Simulation summary

* TiW4 [Fmmm], +1.6% biaxial strain in the (001) plane: DFT (PBE) calculated band-gap energy 0.00 eV
* ordered MoS1.5Te0.5 [Imm2]: PBE+D3(BJ) hole effective mass (harmonic mean over directions) 2.608 m0
* Pb2FeMoLa2 [P-4m2]: DFT (PBEsol) electronic DOS in a window of about ±0.2 eV centered on the Fermi energy 1.429 states/eV per atom, spin polarisation in the vicinity of the Fermi level -23.74 %, largest atomic spin magnetic moment 2.317 μ_B
* K2Li2AsBr [R3m]: DFT (PBEsol) unit-cell parameter a 5.080 Å, c 26.26 Å, density ρ 2.096 g cm⁻³, average nearest-neighbor distance ⟨d_NN⟩ 2.874 Å, minimum distance from Br to its nearest neighbors 3.174 Å, d_max from Br to its first coordination shell 3.347 Å
* ordered In0.5Ga1.5O3 [Cm], biaxially strained by +3.6% in the (100) plane: DFT (PBE) strain energy 12.36 meV/atom, avg. in-plane stress (+ = tension) 3.714 GPa
* Sn2PI [Pmc21], biaxially strained by -0.75% in the (100) plane: DFT-LDA (remark: doubtful: it includes the strain energy of another functional's geometry) strain energy -1.672 meV/atom
* Al2Sn [P-3m1]: DFT (PBE) electronic DOS in a window of about ±0.2 eV centered on the Fermi energy 0.486 states/eV per atom, mean Fermi speed 13.45 10⁵ m/s
* Ru2ReYSi2 [Cmmm]: SCAN electronic DOS in a window of about ±0.2 eV centered on the Fermi energy 0.756 states/eV per atom
* CuAu-ordered Ga2AsSb [P-4m2], +2% biaxial strain in the (001) plane: PET-OMat-S (machine-learned potential) lowest ω_opt(Γ) (< 0 if imaginary) 64.06 cm⁻¹
* Bi2PbTe4 [I-4m2]: DFT (PBEsol) formation enthalpy -0.13 eV/atom [observed: Bi2PbTe4 (R-3m): formation enthalpy = -150 kJ/mol]
* Rh5B4 [P63/mmc], at 4 GPa: DFT (PBEsol) unit-cell parameter a 3.308 Å, c 20.00 Å, density ρ 9.774 g cm⁻³, average nearest-neighbor distance ⟨d_NN⟩ 2.114 Å, minimum distance from B to its nearest neighbors 2.063 Å, d_max from B to its first coordination shell 2.270 Å [observed: Rh5B4 (P63/mmc) at ambient pressure: a = 3.306, c = 20.394 Å (diffraction); Rh5B4 (hexagonal, P63/mmc) at ambient pressure: density = 9.6 g/cm³ (theoretical density)]
* Ni2CoW [Pmmm]: r2SCAN+rVV10 (remark: not the ground state; doubtful: it includes the strain energy of another functional's geometry) formation enthalpy 0.12 eV/atom